| formula | space group | theory | remark | result | experiment |
|---|---|---|---|---|---|
| rock-salt YS | Fm-3m | PW91 | - | stiffness matrix element C44 22.59 GPa; polycrystalline Poisson's ratio ν (Hill average) 0.303; longitudinal sound velocity vl (polycrystalline) 5.663 km/s; shear sound speed (polycrystalline) 3.011 km/s; elastic-constant Debye temperature TD 362.3 K | C44 = 30 GPa, Poisson's ratio = 0.284 (NaCl type, polycrystal), longitudinal speed of sound = 5.794 km/s (single crystal, isotropic average of ultrasonic single-crystal elastic constants), transverse speed of sound = 3.181 km/s (single crystal, isotropic average of ultrasonic single-crystal elastic constants), Debye temperature = 387 K (NaCl structure, from elastic constants) |
| Li2CdSiSe4 | I-4 | PET-MAD-S 1.6 (machine-learned potential) | - | stiffness matrix element C44 22.92 GPa; polycrystalline Poisson's ratio ν (Hill average) 0.304; longitudinal sound velocity vl (polycrystalline) 3.738 km/s; shear sound speed (polycrystalline) 1.982 km/s; elastic-constant Debye temperature TD 227.9 K | - |
| ScGaY2N4 | P-42m | PET-OMat-S (machine-learned potential) | - | stiffness matrix element C44 48.26 GPa; polycrystalline Poisson's ratio ν (Hill average) 0.343; longitudinal sound velocity vl (polycrystalline) 6.226 km/s; shear sound speed (polycrystalline) 3.043 km/s; elastic-constant Debye temperature TD 406.7 K | - |
| TiOsTe | F-43m | r2SCAN | - | stiffness matrix element C44 70.13 GPa; polycrystalline Poisson's ratio ν (Hill average) 0.323; longitudinal sound velocity vl (polycrystalline) 4.996 km/s; shear sound speed (polycrystalline) 2.557 km/s; elastic-constant Debye temperature TD 318.8 K | - |
| PbGe7 | P3m1 | SevenNet-0 (machine-learned potential) | - | stiffness matrix element C44 9.23 GPa | - |
| Ta2Nb2TiMoN6 | P-6 | SevenNet-0 (machine-learned potential) | - | stiffness matrix element C44 91.52 GPa; polycrystalline Poisson's ratio ν (Hill average) 0.398; longitudinal sound velocity vl (polycrystalline) 5.946 km/s; shear sound speed (polycrystalline) 2.449 km/s; elastic-constant Debye temperature TD 365.9 K | - |
| InYAl2N4 | P3m1 | PET-MAD-S 1.6 (machine-learned potential) | - | stiffness matrix element C44 17.17 GPa; polycrystalline Poisson's ratio ν (Hill average) 0.375; longitudinal sound velocity vl (polycrystalline) 6.608 km/s; shear sound speed (polycrystalline) 2.957 km/s; elastic-constant Debye temperature TD 416.8 K | - |
| half-Heusler TiFeTe | - | PBE | - | stiffness matrix element C44 62.67 GPa; polycrystalline Poisson's ratio ν (Hill average) 0.282; longitudinal sound velocity vl (polycrystalline) 5.678 km/s; shear sound speed (polycrystalline) 3.130 km/s; elastic-constant Debye temperature TD 404.3 K | - |
| Pd3NiSi4 | R3 | MACE-MPA-0 (machine-learned potential) | - | stiffness matrix element C44 30.62 GPa | - |
| Ag2Ni3 | R-3m | EAM (force field) | - | stiffness matrix element C44 35.45 GPa; polycrystalline Poisson's ratio ν (Hill average) 0.355; longitudinal sound velocity vl (polycrystalline) 4.223 km/s; shear sound speed (polycrystalline) 1.999 km/s; elastic-constant Debye temperature TD 278.9 K | - |
| Ge3Si | P-4m2 | GFN1-xTB (tight binding) | - | stiffness matrix element C44 43.87 GPa; polycrystalline Poisson's ratio ν (Hill average) 0.284; hardness (Vickers, empirical estimate) 5.539 GPa; longitudinal sound velocity vl (polycrystalline) 5.313 km/s; shear sound speed (polycrystalline) 2.919 km/s; elastic-constant Debye temperature TD 337.2 K | - |
| Ge5Si7 | P3m1 | PET-OMat-S (machine-learned potential) | - | stiffness matrix element C44 44.92 GPa | - |
| Na6PBi | P-6m2 | PBEsol | doubtful | stiffness matrix element C44 8.33 GPa; polycrystalline Poisson's ratio ν (Hill average) 0.303; longitudinal sound velocity vl (polycrystalline) 3.449 km/s; shear sound speed (polycrystalline) 1.835 km/s; elastic-constant Debye temperature TD 204.1 K | - |
| InGaAlAs3 | P3m1 | PBEsol | - | stiffness matrix element C44 30.12 GPa; polycrystalline Poisson's ratio ν (Hill average) 0.274; hardness (Vickers, empirical estimate) 5.189 GPa; longitudinal sound velocity vl (polycrystalline) 4.735 km/s; shear sound speed (polycrystalline) 2.644 km/s; elastic-constant Debye temperature TD 301.5 K | - |
| LiY2ZnIn2 | P-6m2 | PET-OMat-S (machine-learned potential) | - | stiffness matrix element C44 32.36 GPa; polycrystalline Poisson's ratio ν (Hill average) 0.265; longitudinal sound velocity vl (polycrystalline) 4.007 km/s; shear sound speed (polycrystalline) 2.266 km/s; elastic-constant Debye temperature TD 262.6 K | - |
| La2PtAgGe2 | P-6m2 | PET-OMAD-S (machine-learned potential) | - | stiffness matrix element C44 34.71 GPa | - |
| K2BrI | P4/mmm | PET-MAD-S 1.6+D3(BJ) (machine-learned potential) | - | stiffness matrix element C44 3.14 GPa | - |
| 4H-Ge | P6_3/mmc | GFN1-xTB (tight binding) | - | stiffness matrix element C44 27.77 GPa; polycrystalline Poisson's ratio ν (Hill average) 0.308; hardness (Vickers, empirical estimate) 4.630 GPa; longitudinal sound velocity vl (polycrystalline) 4.727 km/s; shear sound speed (polycrystalline) 2.489 km/s; elastic-constant Debye temperature TD 285.8 K | Ge (Fd-3m): Poisson's ratio = 0.28, microindentation hardness = 800 kgf/mm² (single crystal), longitudinal speed of sound = 5400 m/s, transverse speed of sound = 3.1 km/s (293 K); Ge (phase not stated): Debye temperature = 354 K (80 K, calorimetric) |
| AuIn3 | P4_2/mnm | SevenNet-0 (machine-learned potential) | - | stiffness matrix element C44 2.83 GPa; polycrystalline Poisson's ratio ν (Hill average) 0.450; longitudinal sound velocity vl (polycrystalline) 2.283 km/s; shear sound speed (polycrystalline) 0.689 km/s; elastic-constant Debye temperature TD 77.88 K | - |
| rhombohedral Sb2Se3 | - | LDA | - | stiffness matrix element C44 37.84 GPa; polycrystalline Poisson's ratio ν (Hill average) 0.249 | - |
| TiMoN2 | P3m1 | PET-OMat-S (machine-learned potential) | - | stiffness matrix element C44 2.79 GPa; polycrystalline Poisson's ratio ν (Hill average) 0.458 | - |
| CdHgSSe | R3m | LDA | - | stiffness matrix element C44 13.80 GPa | - |
| fcc Pt | - | WC | - | stiffness matrix element C44 82.95 GPa | C44 = 76.5 GPa (single crystal, 300 K) |
| KLi2BN2 | I4/mmm | PET-MAD-S 1.6 (machine-learned potential) | - | stiffness matrix element C44 23.38 GPa | - |